1. Be2NiZnAl2 (space group Pm), at 4 GPa: DFT-PBE density of states within about 0.4 eV of the Fermi level 0.317 states/eV per atom
2. tetragonal Pd₆PtFe₇ (space group P4/mmm): MS2 density of states within about 0.4 eV of the Fermi level 0.617 states/eV per atom, spin polarisation near the Fermi level -54.07 %, largest spin moment on one atom 3.059 μB
3. tetragonal CoMnHf₂ (space group P4/mmm), P4/mmm chemical order, 33% hetero-pairs: DFT (r2SCAN) density of states within about 0.4 eV of the Fermi level 0.536 states/eV per atom
4. orthorhombic NiSi (space group Pnma), cell parameters taken from TiSi: vdW-DF-cx density of states within about 0.4 eV of the Fermi level 0.596 states/eV per atom
5. TiMo3Se4Te4 (space group P3m1), +2% biaxial strain in the (0001) plane, other dimensions held: PBE+rVV10L density of states within about 0.4 eV of the Fermi level 0.332 states/eV per atom
6. orthorhombic InB₂P₃ (space group Cmcm): rev-vdW-DF2 density of states within about 0.4 eV of the Fermi level 0.165 states/eV per atom
7. trigonal GaB₅N₄As₂ (space group P3m1), under 4 GPa: DFT (LDA) (remark: doubtful) density of states within about 0.4 eV of the Fermi level 0.107 states/eV per atom
8. orthorhombic WV₂NbSi₈ (space group Pmmm), under 4 GPa: DFT-PBE density of states within about 0.4 eV of the Fermi level 0.336 states/eV per atom
9. hexagonal Nb₅N₆ (space group P6₃/mcm), under uniaxial strain of +2.4% in the [112̄0] direction: DFT-PBEsol (remark: doubtful) density of states within about 0.4 eV of the Fermi level 0.287 states/eV per atom
10. monoclinic Ni₆Pd₂GeSi₇ (space group Pm), under uniaxial strain of -0.75% in the [010] direction: DFT-PBEsol density of states within about 0.4 eV of the Fermi level 0.290 states/eV per atom, uniaxial stress, positive in tension -0.934 GPa
11. tetragonal Pd₂NBr (space group P4₂): DFT (LDA) density of states within about 0.4 eV of the Fermi level 0.608 states/eV per atom
12. TlGaTe2 (space group I4/mcm): DFT (LDA) density of states within about 0.4 eV of the Fermi level 0.324 states/eV per atom
13. HfMoO4 (space group P21/c): DFT-PBEsol density of states within about 0.4 eV of the Fermi level 0.313 states/eV per atom, spin polarisation near the Fermi level 62.92 %, largest spin moment on one atom 1.623 μB
14. tetragonal Al₈Cr₄Lu (space group I4/mmm), under 4 GPa: DFT-PBEsol density of states within about 0.4 eV of the Fermi level 0.737 states/eV per atom
15. orthorhombic ZrHf₂Cr₃N₆ (space group Amm2), under 12 GPa: WC density of states within about 0.4 eV of the Fermi level 0.303 states/eV per atom, spin polarisation near the Fermi level 0.47 %, largest spin moment on one atom 2.548 μB
16. Al2B4N5Sb (space group Amm2): rev-vdW-DF2 density of states within about 0.4 eV of the Fermi level 0.158 states/eV per atom
17. tetragonal MnCuSb (space group I4̄m2), +2% biaxial strain parallel to (001): DFT-PBE density of states within about 0.4 eV of the Fermi level 0.372 states/eV per atom, largest spin moment on one atom 3.962 μB, energy relative to the unstrained cell 3.989 meV/atom, mean in-plane stress, positive in tension 1.877 GPa; vs measured: unstrained MnCuSb (F-43m): ordered moment 3.4 μB (for Mn, 10 K, time-of-flight neutron powder diffraction refinement)
18. hexagonal VMg₁₄Na (space group P6̄m2): DFT-PBEsol density of states within about 0.4 eV of the Fermi level 0.524 states/eV per atom, spin polarisation near the Fermi level 11.78 %, largest spin moment on one atom 2.550 μB
19. orthorhombic CuCa₂ (space group Pnma), under uniaxial strain of +1.2% in the [100] direction: DFT-PBEsol density of states within about 0.4 eV of the Fermi level 0.775 states/eV per atom, energy relative to the unstrained cell 0.321 meV/atom
20. rhombohedral NiCoSi₄ (space group R3̄m), -2.4% biaxial strain parallel to (0001): DFT (LDA) density of states within about 0.4 eV of the Fermi level 0.190 states/eV per atom
21. monoclinic Cu₃PS₄ (space group Pc): DFT-PBEsol density of states within about 0.4 eV of the Fermi level 0.475 states/eV per atom, energy relative to the Pmn21 order 134.8 meV/atom
22. monoclinic VNaS₂ (space group C2/m), +4.5% biaxial strain parallel to (001): DFT-PBEsol (remark: doubtful) density of states within about 0.4 eV of the Fermi level 0.746 states/eV per atom
23. Ta5W2C7 (space group R-3m): DFT-PBE density of states within about 0.4 eV of the Fermi level 0.367 states/eV per atom, shear modulus (Hill average) 195.8 GPa, Young's modulus (Hill average) 491.4 GPa, elastic constant C11 592.1 GPa, elastic constant C12 189.8 GPa, elastic constant C13 220.4 GPa
24. trigonal IrRu₆ (space group P3̄m1), under 3 GPa: DFT-PBEsol density of states within about 0.4 eV of the Fermi level 0.810 states/eV per atom
25. orthorhombic WTe₂: vdW-DF-cx density of states within about 0.4 eV of the Fermi level 0.297 states/eV per atom
26. rhombohedral SnIn₃Au₂ (space group R3̄m), R3̄m chemical order, 50% hetero-pairs: DFT-PBEsol density of states within about 0.4 eV of the Fermi level 0.330 states/eV per atom, energy relative to the R3m order -0.540 meV/atom
27. hexagonal Sn₃Ti₅ (space group P6₃/mcm): LDA (VWN) density of states within about 0.4 eV of the Fermi level 0.924 states/eV per atom
28. MnVO4 (space group P21/c), +2.4% biaxial strain in the (010) plane: rSCAN density of states within about 0.4 eV of the Fermi level 0.230 states/eV per atom, spin polarisation near the Fermi level 99.29 %, largest spin moment on one atom 3.235 μB
29. Zr4GeSb7 (space group Pm), +1.6% biaxial strain in the (001) plane, other dimensions held: DFT (r2SCAN) density of states within about 0.4 eV of the Fermi level 0.287 states/eV per atom, mean in-plane stress, positive in tension 3.329 GPa
30. monoclinic As₄SeS (space group Pc), under 3 GPa: DFT (LDA) density of states within about 0.4 eV of the Fermi level 0.321 states/eV per atom
31. filled skutterudite Fe₄LaP₁₂, under uniaxial strain of -2.4% in the [111] direction: PW91 density of states within about 0.4 eV of the Fermi level 0.303 states/eV per atom
32. monoclinic CuInO (space group C2/c): DFT (LDA) (remark: doubtful: the average over energy may be far from the value at the Fermi level itself, and can even change the other way) density of states within about 0.4 eV of the Fermi level 0.207 states/eV per atom